ordered In0.5Ga0.5Te0.5Se0.25S0.25, 2D slab / DFT (PBEsol) / ionisation energy: 5.53 eV
AuCuSn8 (010) in No. 21, film thickness 18.3 Å / r2SCAN meta-GGA (remark: doubtful) / density of electronic states g(E) within roughly 0.2 eV on either side of the Fermi level: 0.470 states/eV per atom
PtNiGeSi (100) in No. 31, film thickness 5.3 Å / DFT-LDA (remark: doubtful: it includes the strain energy of another functional's geometry) / surface energy: 1.92 J/m^2
LaMnSi2 in No. 63, at a (010) biaxial strain of -1% / DFT (PBEsol) / density of electronic states g(E) within roughly 0.4 eV on either side of the Fermi level: 0.505 states/eV per atom / near-EF spin polarization: -19.78 % / highest spin moment of any atom: 1.782 Bohr magnetons [observed: unstrained LaMnSi2 (Cmcm): ordered moment = 2.07 μB (for Mn, 2 K, neutron powder diffraction)]
Ruddlesden-Popper Ba2PbO4 / SevenNet-0 (machine-learned potential) / mean atomic volume: 18.5 Å^3/atom [observed: volume = 17.53 Å³/atom (diffraction)]
Al2CTe in No. 160, neutral antisite Al on the Te sublattice, 64-atom simulation cell, with respect to the elemental phases / SevenNet-l3i5+D3(BJ) (machine-learned potential) / E_f: 0.69 eV
ScGaGeSiO7 in No. 1 / DFT (PBEsol) / average ε∞: 3.739 / orientationally averaged refractive index in the long-wavelength limit: 1.933
B5N2P2As in No. 8, neutral B-site vacancy (site 2 of 5), 40-atom simulation cell, with respect to the elemental phases / PBE+D3(BJ) (remark: doubtful: it includes the strain energy of another functional's geometry) / E_f: 1.34 eV
CuPt-ordered In0.5Al0.5P (11-20) in No. 160, film thickness 6.0 Å / DFT (PBEsol) / ionisation energy: 5.49 eV
half-Heusler YNiBi in No. 216, Pb-on-Bi substitution, sublattice concentration 1/8 / MACE-MPA-0 (machine-learned potential) / ΔE_sub: 0.64 eV
fluorite-type Al2Cu (111) in No. 225, film thickness 16.5 Å / r²SCAN+D3(BJ) / density of electronic states g(E) within roughly 0.2 eV on either side of the Fermi level: 0.405 states/eV per atom
In2AlPAs2 in No. 156 / HSEsol / calculated Eg^dir: 1.037 eV
Fe2CoPd (110) in No. 123, film thickness 3.9 Å / DFT-LDA / vacuum work function: 4.81 eV
MgCaZnO3 in No. 156 / HSE06@PBE / calculated largest energy gap near the Fermi level: 3.529 eV / calculated energy of the lowest unoccupied state relative to the highest occupied state: 3.529 eV
TaSbNbVO10 in Pm / PBE0 / calculated E_gap: 3.38 eV
h-MgO in P63/mmc, (10-10) surface, 12.1 Å film / RPBE (remark: doubtful: it includes the strain energy of another functional's geometry) / surface energy: 0.94 J/m^2 [observed: MgO (Fm-3m): mean surface energy = 1.2 J/m² (approximate)]
MgCdZnTe3 (11-20) in No. 156, film thickness 4.5 Å / DFT (PBE) / average distance from each atom to its closest neighbor: 2.688 Å / film thickness (nucleus to nucleus): 2.941 Å / closest atom–atom distance: 2.598 Å
GeCSi10 in Cm / PET-OMat-S (machine-learned potential) / shear modulus (VRH average): 59.56 GPa / Young's modulus E in the Hill approximation: 146.5 GPa / highest zone-center phonon frequency of the computed cell: 618.8 cm^-1 / mixing energy relative to GeSi5 and CSi5 in the P-1 structure: 12.67 meV per atom
CsFe2As2 (101) in No. 139, film thickness 7.2 Å / DFT (PBEsol) / average distance from each atom to its closest neighbor: 2.545 Å / film thickness (nucleus to nucleus): 6.088 Å / closest atom–atom distance: 2.261 Å
Ru3RhAl4 in No. 229, neutral Ru-site vacancy, supercell of 32 atoms / vdW-DF-cx / density of electronic states g(E) within roughly 0.4 eV on either side of the Fermi level: 0.607 states/eV per atom
Ruddlesden-Popper Ba2SnO4 (001), film thickness 19.8 Å / revTPSS / calculated E_gap: 2.84 eV
PtCu4 (10-11) in No. 166, film thickness 6.8 Å / DFT (PBEsol) / surface energy: 1.93 J/m^2
Gd2O2Se in I4/mmm, (101) surface, 3.6 Å film / DFT (PBEsol) / E_vac − E_CBM: 2.36 eV
NbV3O8 in No. 10 / DFT (PBE) / mean atomic volume: 10.7 Å^3/atom